## MgPb4S2Se3 (space group No. 166)
HSE06 hybrid DFT results
calculated band gap: 0.81 eV

## Cu2USi2 (space group No. 139)
HISS results
calculated band gap: 0.00 eV
experiment: band gap 0 eV (a metal, no gap)

## TeSe (space group No. 1), +0.5% uniaxial strain along [100]
HSE06+D3 results
calculated band gap: 1.38 eV
experiment: unstrained Se0.5Te0.5 (alloy, P3121): optical gap 0.75 eV (approximate, nominal composition, optical absorption)

## V3ZrHf2N6 (space group No. 189)
HSEsol results
calculated band gap: 0.00 eV

## Ge4Zn2O4Br3Cl (space group No. 1), at 8 GPa
GW (G0W0@HSE06) results
calculated band gap: 3.17 eV

## TiHf2Se6 (space group No. 12), -0.5% uniaxial strain along [010]
rev-vdW-DF2 results
calculated band gap: 0.00 eV

## 2H-barium nickelate (space group No. 194)
DFT (PBEsol) results
calculated band gap: 1.01 eV

## Al2Ru (space group No. 70), -1% biaxial strain in the (001) plane
HSE06 hybrid DFT results
calculated band gap: 0.53 eV
experiment: unstrained Al2Ru (Fddd): band gap 0.3 eV (polycrystal, 95% dense, Arrhenius fit of resistivity above 500 K)